First-principles data

compound, symmetry, case, functional, theoretical direct band gap [eV], experiment
Ca2NH, P-3m1, -, HSE06, 2.770, -
ordered In0.25Al0.5Ga0.25P0.25As0.75, Pm, +1.5% equibiaxial strain in (001), PBEsol, 0.889, -
chalcopyrite CuBS2, -, +2.4% equibiaxial strain in (001), GW (G₀W₀@PBEsol), 2.216, "unstrained CuBS2 (I-42d): band gap = 3.61 eV (powder, UV-Vis diffuse reflectance)"
In2AlN3, P3m1, -, HSE06, 1.295, -
Na3BN2, P21/c, +1.6% equibiaxial strain in (100), HSE06@PBE, 2.971, -
ordered PbZr0.5Hf0.5O3, Pmm2, -, r²SCAN, 3.278, -
ordered CsSrCl1.5I1.5, P-4m2, -, PBEsol, 3.968, -
WSTe, R3m, +1% equibiaxial strain in (0001), HSE06@PBE, 1.930, -
Pb2ZrSnO6, Amm2, -2% biaxial strain in the (100) plane, PBE0@PBE, 4.642, -
CdF2, Fm-3m, in the unit cell of HgF2, HSE06+SOC, 5.303, unstrained CdF2 (Fm-3m): smallest direct gap = 8.4 eV
Sc2InN3, Immm, -2.4% uniaxial strain along [100], HSE06, 2.820, -
PbZrBr6, -, "atomically thin sheet, -1.5% in-plane biaxial strain", LDA, 2.556, -
In5GaP6, P31m, -, PBEsol, 0.722, -
MoSe2, -, "atomically thin sheet, ε_yy = +2.4%, other strain components zero, y in-plane and ⊥ shortest lattice vector", PBE, 1.338, -
HfSi2GeO8, P-1, -, r²SCAN, 3.498, -
ordered Si0.5Ge2.5N4, Pm, [010]–[001] shear strain: +2.25%, HSE06@PBE, 4.029, -
CaH12O6Br2, P321, "uniaxially strained by +1% along [0001], zero transverse strain", HSE06@PBE, 5.498, -
ordered Mg0.25Zn0.75Te, I-42m, -, PBEsol, 1.434, "Mg0.25Zn0.75Te (alloy, F-43m): band gap = 2.4 eV (UV-vis-NIR transmittance)"
Zn3InGaO6, R3m, "+3% uniaxial strain along [0001], other dimensions held", PBE+D3(BJ), 0.791, -
ordered Ba0.25Ca0.75O, C2/m, -1.5% equibiaxial strain in (010), PBE, 2.991, -
Sn2SO, -, "atomically thin sheet, +1% in-plane biaxial strain", PBE+D3(BJ), 1.707, -
InGaAl3P5, Imm2, +2.4% biaxial strain in the (010) plane, PBE+D4, 1.276, -
LiInSe2, I4/mcm, -, PBE, 1.189, LiInSe2 (Pna21): band gap = 2.85 eV
Mg3ZnO4, R-3m, -, LDA (VWN), 3.093, -